Simulation summary

Mg3HgS4 [P-43m] ((110) in-plane biaxial strain of +1%) was studied in GGA-PBEsol, where its volume equals 23.4 Å³ per atom.

Within GFN1-xTB (tight binding), Si2CN4 [Aea2] ((001) in-plane biaxial strain of +1%) is found to have a volume of 14.5 Å³ per atom.

InAg2Sb [R-3m] was studied in r2SCAN+rVV10, where its volume equals 22.0 Å³ per atom.

Within MACE-MPA-0 (machine-learned potential), Mn6Ga2SnSi3 [Cmmm] is found to have a volume of 13.1 Å³ per atom.

Cs2PdTe2 [Immm] was studied in GGA-PBEsol, where its volume equals 37.0 Å³ per atom.

CdZn3Te4 [P-43m] was studied in PET-OMat-S (machine-learned potential), where its volume equals 31.2 Å³ per atom.

Within GGA-PBEsol, Ni6FeSb [Cmmm] is found to have a volume of 11.5 Å³ per atom.

B4P3Sb [Amm2] was studied in r2SCAN+D3(BJ)-ATM, where its volume equals 13.1 Å³ per atom.

Within MS2, PbGe8Si3 [P3m1] (at p = 4 GPa) is found to have a volume of 22.2 Å³ per atom.

Within GGA-PBEsol, Cs2ScInI4Br2 [P-1] is found to have a volume of 41.3 Å³ per atom.

BaAgGa6 [P4/mmm] was studied in HISS+SOC, where its volume equals 21.0 Å³ per atom.

Within r²SCAN, WMoCSi [Pmm2] is found to have a volume of 12.9 Å³ per atom.

Within PET-MAD-S 1.6 (machine-learned potential), Ta3Ru [Cmcm] is found to have a volume of 16.7 Å³ per atom.

Within optB88-vdW, Sr2TeBrCl [P3m1] is found to have a volume of 33.9 Å³ per atom.

VTaCSe2 [P3m1] was studied in r2SCAN+D3(BJ), where its volume equals 16.0 Å³ per atom.

Within HSE12, MnFeAuC [P2/m] (remark: doubtful) is found to have a volume of 13.1 Å³ per atom.

BeAg2PbTe3Se [P1] was studied in PET-OMAD-S (machine-learned potential), where its volume equals 28.7 Å³ per atom.

Within HSE06+D3(BJ), GaAlSe3 [Cmc21] is found to have a volume of 21.8 Å³ per atom.

Li3Ga [Fm-3m] ((110) in-plane biaxial strain of -2.4%) was studied in DFT-LDA, where its volume equals 14.3 Å³ per atom.

K2PdClBr3 [Amm2] was studied in GGA-PBEsol, where its volume equals 31.8 Å³ per atom.

YHfP2 [R-3m] was studied in GGA-PBEsol, where its volume equals 19.4 Å³ per atom.

wurtzite SiGe [P6_3mc] was studied in WC, where its volume equals 21.2 Å³ per atom.

CdGaPSe [R3m] was studied in r²SCAN, where its volume equals 24.0 Å³ per atom.

Cd2Zn3O5 [R3m] was studied in MACE-MPA-0 (machine-learned potential), where its volume equals 14.1 Å³ per atom.

Within PET-OMAD-S (machine-learned potential), NaAgLiRhH6 [F-43m] is found to have a volume of 8.6 Å³ per atom.

Ga2AlSbAs2 [Cm] was studied in r²SCAN, where its volume equals 24.8 Å³ per atom.

Cs3TaS2Po2 [Fmm2] was studied in HSE, where its volume equals 46.5 Å³ per atom.

HgBeZn2S2Se2 [P2] was studied in HSE, where its volume equals 21.3 Å³ per atom.

zircon-type lutetium phosphate [I4_1/amd] was studied in r²SCAN, where its volume equals 11.5 Å³ per atom. As measured, it has a volume of 11.44 Å³/atom (298 K, diffraction).

Sr2AuSb [I4/mmm] was studied in r2SCAN+D3(BJ)-ATM, where its volume equals 30.1 Å³ per atom.

Within GFN1-xTB (tight binding), Ga2AlP2As [P-3m1] (at p = 6 GPa) is found to have a volume of 17.1 Å³ per atom.

BaSrOsH6 [F-43m] was studied in PET-OMat-S+D3(BJ) (machine-learned potential), where its volume equals 13.2 Å³ per atom.